Computed values

Calculations on mullite-type LaMn2O5 with r2SCAN+U yield a net magnetic moment of 0.00 μB/atom.

With DFT (r2SCAN), we obtain for cubic Yb (Fm-3m) a volume of 35.1 Å³/atom. In experiments on it, the volume is 41.28 Å³/atom (diffraction).

Calculations on monoclinic MnMoO6Sr2 (at 300 K) with r2SCAN+U yield a lattice thermal conductivity within one 100 nm grain (a) of 1.9 W/(m K), a lattice thermal conductivity within one 100 nm grain (b) of 1.9 W/(m K) and a lattice thermal conductivity within one 100 nm grain (c) of 2.1 W/(m K).

With DFT (r2SCAN), we obtain for tetragonal CsGa3 (I-4m2) (at 300 K) a lattice thermal conductivity (a) of 1.5 W/(m K), a lattice thermal conductivity (b) of 1.5 W/(m K) and a lattice thermal conductivity (c) of 1.6 W/(m K).

Calculations on Ba2Mg3F10 (C2/m) with DFT (r2SCAN) yield an isochoric specific heat at 298 K of 0.592 J/(g K).

With DFT (r2SCAN), we obtain for orthorhombic N3WY (Pmc2_1) (remark: without LO-TO splitting) a highest zone-center phonon frequency of 945 cm-1.

Calculations on monoclinic CeEr3S6 (P2_1/m) (at 300 K) with DFT (r2SCAN) yield a lattice thermal conductivity within one 100 nm grain (a) of 1.6 W/(m K), a lattice thermal conductivity within one 100 nm grain (b) of 3.2 W/(m K) and a lattice thermal conductivity within one 100 nm grain (c) of 2.0 W/(m K).

Calculations on Al2CO (I-42d) with DFT (r2SCAN) yield a largest shear thickness coupling k2 of 0.3 %, a largest clamped film e31f of 0.21 C/m² and a largest harvesting figure of 0.44 GPa.

With HSE06+SOC, we obtain for monoclinic Ag2HgS2Se2Si (C2) a undoped Seebeck coefficient (900 K) of -495 μV/K.

Calculations on hexagonal InLaPt (P-62m) with DFT (r2SCAN) yield a plasma energy (a) of 2.9 eV and a plasma energy (c) of 3.9 eV.

With HSE06+SOC, we obtain for CB electrons in monoclinic CaGeO8P2 (C2/c) a Seebeck coefficient at 300 K (doping 1e+18 per cm³) of -443 μV/K, a Seebeck coefficient at 300 K (doping 1e+19 per cm³) of -250 μV/K, a Seebeck coefficient at 300 K (doping 1e+20 per cm³) of -93 μV/K and a Seebeck coefficient at 300 K (doping 1e+21 per cm³) of -51 μV/K.

Calculations on tetragonal CaCo2Si2 (I4/mmm) with DFT (r2SCAN) yield a phonon energy below which half of the resistivity at 77 K lies of 20 meV.

With r2SCAN+U+rVV10, we obtain for orthorhombic Al2Br8Ti (Pnnm) a calculated band gap of 2.41 eV.

Calculations on Dy3GaO6 (Cmc21) with DFT (r2SCAN) yield a highest mode slope of 3.5 cm-1/GPa, a highest mode Gruneisen parameter of 0.81, a least Gruneisen parameter of modes from 50 cm-1 of 0.5 and a bulk modulus of 156 GPa.

Calculations on monoclinic MnNbO6V (Cm) with r2SCAN+U yield a mean phonon frequency (Mn) of 161 cm-1, a mean phonon frequency (Nb) of 266 cm-1, a mean phonon frequency (V) of 354 cm-1 and a mean phonon frequency (O) of 434 cm-1.

Calculations on YScO2Se (P21/m) (at 300 K) with DFT (r2SCAN) yield a frequency below which heat is carried in 100 nm grains (50%) of 93 cm-1 and a frequency below which heat is carried in 100 nm grains (90%) of 355 cm-1.